The P_Si defect (site 4 of 5) in Si₅Ge₃Sn₂ (No. 8) (1-in-15 replacement) was studied in DFT (LDA) (remark: doubtful), where its total spin magnetic moment of the cell equals 0.122 μB and its largest local magnetic moment (spin contribution) equals 0.008 μB.

Within DFT (LDA), the (11-20) surface of MgZnSe2 (R3m) (16.6 Å film) is found to have a VBM depth below vacuum of 5.98 eV.

A neutral Si-on-Co antisite (site 2 of 2) in Co3NiSi8 (I4/mmm) (24-atom cell, from the pure elements) was studied in DFT (LDA) (remark: doubtful: it includes the strain energy of another functional's geometry), where its defect formation enthalpy ΔHf equals 2.74 eV.

Na₃AlP₂ (No. 72) was studied in PBE+D3(BJ), where its calculated minimum vertical band gap equals 1.624 eV.

Within DFT-PBEsol, the (010) surface of CaC₂-II (No. 15) (8.2 Å thick film) is found to have an average nearest-neighbor distance of 1.666 angstrom, a separation of the film's two opposite outermost atomic planes of 6.897 angstrom and a shortest nearest-neighbor distance of 1.261 angstrom.

An ultrathin sheet of 3R-NbSe₂ (N = 3 layers) was studied in rev-vdW-DF2, where its vacuum work function equals 5.75 eV. In the lab, NbSe2 (P63/mmc) shows a work function of 5.9 eV.

Within DFT (LDA), the (110) surface of chalcopyrite AgGaS₂ (No. 122) (4.0 Å thick film) is found to have a VBM depth below vacuum of 6.49 eV.

The Cl_S defect (site 4 of 4) in WSSe (No. 6) (25% Cl substitution) was studied in optB88-vdW, where its calculated maximum gap around the Fermi energy equals 0.304 eV and its calculated energy gap between occupied and unoccupied states equals 0.000 eV. As measured, WSSe (P3m1) has an optical gap of 1.89 eV (film, 1 layer, 4 K, reflectance contrast and photoluminescence).

Within optB88-vdW, a neutral N vacancy (site 3 of 6) in YScAlN3 (Pm) (24-atom cell, from the pure elements) (remark: doubtful: it includes the strain energy of another functional's geometry) is found to have a defect formation enthalpy ΔHf of 4.26 eV.

L10 NiFe was studied in DFT (r2SCAN), where its atomic volume equals 11.2 Å^3/atom. In the lab, it shows a volume of 11.49 Å³/atom (diffraction).

The S_I defect (4-fold site) in CsPbI₃ (No. 140) (16.7% S substitution) was studied in MS2 (remark: doubtful), where its total spin magnetic moment of the cell equals 0.245 μB and its largest local magnetic moment (spin contribution) equals 0.062 μB.

In₄AsN₃ (No. 221) was studied in PET-OMAD-S (machine-learned potential), where its formation enthalpy equals 0.50 eV/atom.

The (101) surface of tetragonal InTe (I4/mcm) (5.5 Å film) was studied in DFT-PBE, where its surface formation energy equals 0.10 J m-2.

MoSeTe (R3m) was studied in PBE+D3(BJ), where its average electron effective mass equals 0.53 m0.

bct Sn (No. 139) was studied in r2SCAN+rVV10, where its electronic DOS in a window of about ±0.4 eV centered on the Fermi energy equals 0.509 states/eV per atom.

Within AM05, TaMo₂C₃ (No. 187) is found to have an electronic DOS in a window of about ±0.4 eV centered on the Fermi energy of 0.382 states/eV per atom.

Within PBE+D3(BJ), aurostibite (AuSb₂) is found to have an electronic DOS in a window of about ±0.4 eV centered on the Fermi energy of 0.419 states/eV per atom.

Within DFT (r2SCAN), the Cd_In defect in rh-In₂O₃ (25% Cd substitution) is found to have an a of 5.562 angstrom, a cell parameter along the c axis of 14.67 angstrom, a mean dopant-site bond length (CN = 6) of 2.284 angstrom and a relative change in volume per atom of 2.088 %.

Within DFT (LDA), the S_P defect (site 2 of 5) in a sheet of Ge₅SiAsP₅ (6.67% S substitution) (remark: doubtful) is found to have a vacuum work function of 4.48 eV.

The V_Cr× defect in ZnCr₂O₄ (No. 141) (28-atom host supercell, chemical potentials taken from the elemental phases) was studied in DFT-PBE, where its defect formation enthalpy ΔHf equals 4.19 eV.

An ultrathin sheet of MnPS₃ (No. 12) (thickness 1 layer) was studied in DFT-PBE (remark: not the ground state), where its largest local magnetic moment (spin contribution) equals 4.195 μB.

The (100) surface of SrCu₂O₃ (No. 59) (9.9 Å thick film) was studied in DFT-PBE, where its average nearest-neighbor distance equals 2.007 angstrom, its separation of the film's two opposite outermost atomic planes equals 8.279 angstrom and its shortest nearest-neighbor distance equals 1.860 angstrom.

As2Se3 (P21/c) was studied in DFT (LDA) (remark: doubtful: it includes the strain energy of another functional's geometry), where its formation enthalpy equals -0.07 eV/atom. Measurements on it find a formation enthalpy of -85.9 kJ/mol (at 298 K, by fluorine combustion calorimetry).

α-V2O5 (Pmmn) was studied in DFT (LDA) (remark: doubtful: it relaxed to a cell whose proportions differ from the given one's by over 8%), where its atomic volume equals 11.6 Å^3/atom. Experiment gives V2O5 (Pmmn) a volume of 12.65 Å³/atom (diffraction).